| crystal | space group | case | theory | remark | result | measured |
|---|---|---|---|---|---|---|
| PbAl2HfO6 | P4/mmm, tetragonal | under 6 GPa | PBEsol | - | calculated smallest direct gap 3.064 eV | - |
| ordered Cd0.5Zn0.5Se | P3m1, trigonal | - | Stillinger-Weber (force field) | - | volume 25 Å³/atom | - |
| TaZnB4 | Pmmm, orthorhombic | - | MACE-MPA-0 (machine-learned potential) | doubtful: it relaxed to a cell whose proportions differ from the given one's by over 8% | shear modulus (Hill average) 97.22 GPa; Young's modulus (Hill average) 257.9 GPa | - |
| Pb4S3Se | I4/mmm | - | PBE | doubtful: it includes the strain energy of another functional's geometry | energy relative to the P4/mmm order 0.683 meV/atom | - |
| ordered Ge1.5Si1.5N4 | P-6, hexagonal | uniaxially strained by +2% along [0001], zero transverse strain | PBE | - | energy relative to the unstrained cell 5.864 meV/atom; uniaxial stress, positive in tension 8.514 GPa | - |
| HfTiZr2O8 | I-42m | - | PBEsol | - | calculated band gap 3.4 eV | - |
| α-quartz SiO2 | P3221 | - | BKS (force field) | - | lowest optical phonon at the zone centre (negative if imaginary) 168.9 cm⁻¹ | - |
| CdGaAlSe4 | I-4, tetragonal | using the ZnGaAlSe4 cell parameters | HSE06 | - | calculated smallest direct gap 2.938 eV | - |
| PtPdNi2Si4 | Pm, monoclinic | - | PBE | - | density of states at the Fermi level 0.377 states/eV per atom | - |
| Ag2CuAl2 | Immm | -1% biaxial strain in the (001) plane | EAM (force field) | doubtful: it relaxed to a cell whose proportions differ from the given one's by over 8% | volume 16 Å³/atom | - |
| hexagonal-diamond Ge | P63/mmc | -2.4% biaxial strain in the (10-10) plane | MACE-MPA-0+D3(BJ) (machine-learned potential) | - | energy relative to the unstrained cell 14.59 meV/atom; mean in-plane stress, positive in tension -4.311 GPa | - |
| B3NPAs | P3m1, trigonal | - | PBEsol | - | elastic Debye temperature 783.0 K | - |
| BaZn | Pm-3m | - | SevenNet-0 (machine-learned potential) | - | bulk modulus 18 GPa | - |
| ZnSnO3 | R32 | - | SevenNet-l3i5 (machine-learned potential) | - | lowest optical phonon at the zone centre (negative if imaginary) 80.25 cm⁻¹ | - |
| HfSiO4 | Cmmm, orthorhombic | - | PBE | - | volume 10 Å³/atom | HfSiO4 (I41/amd): volume 10.73 Å³/atom (diffraction) |
| TaNbCo6 | P-6m2 | - | PET-OMat-S (machine-learned potential) | - | volume 12 Å³/atom | - |